Task: estimate the non-SCC DFTB (tight binding) result for α-quartz silica [P3221].
Answer: V/N 12.3 Å³/atom
As measured, SiO2 (P3221) has a volume of 12.58 Å³/atom (diffraction).

Task: estimate the DFT-LDA result for trigonal cadmium chloride [P-3m1].
Answer: ΔHf -1.50 eV/atom
Measurements on CdCl2 (C19, R-3m) find a formation enthalpy of -1.353 eV/atom (298.15 K).

Q: What does rSCAN give for cubic Sr2PbTiO6 [Fm-3m] (remark: doubtful: it includes the strain energy of another functional's geometry)?
A: The ΔHf is -2.67 eV/atom.

Task: estimate the r2SCAN+D3(BJ) result for sphalerite zinc telluride (biaxial ε∥ = +0.5%, (001) plane).
Answer: V/N 27.9 Å³/atom
In experiments on unstrained ZnTe (F-43m), the volume is 28.22 Å³/atom (diffraction).

Q: What does DFT-LDA give for kesterite copper zinc germanium selenide (biaxial ε∥ = -4.5%, (100) plane)?
A: The c-axis lattice parameter is 10.45 Å, the density is 6.054 g/cm3, the average nearest-neighbor distance ⟨dNN⟩ is 2.334 Å, the smallest first-neighbour distance of germanium is 2.378 Å, the longest Ge–neighbour distance in the first coordination sphere is 2.378 Å and the strain perpendicular to the (100) plane is 5.556 %.
As measured, unstrained Cu2ZnGeSe4 (I-4) has a = 5.608, c = 11.037 Å. As measured, unstrained Cu2ZnGeSe4 (tetragonal) has a density of 5.48 g/cm³.

Task: estimate the DFT-LDA result for tetragonal NiCu2Zn [P4/mmm].
Answer: electronic DOS in a window of about ±0.2 eV centered on the Fermi energy 0.262 states/eV per atom and Fermi velocity averaged over the Fermi surface 6.661 10⁵ m/s

Task: estimate the DFT (PBEsol) result for LaPd2Ge2 [I4/mmm] (-4.5% uniaxial strain along [001]).
Answer: electronic DOS in a window of about ±0.2 eV centered on the Fermi energy 0.485 states/eV per atom, energy relative to the unstrained structure 12.07 meV/atom and applied uniaxial stress (σ > 0 for tension) -4.322 GPa

Task: estimate the DFT (PBEsol) result for rhombohedral Li2Sn2C3 [R3m].
Answer: V/N 13.9 Å³/atom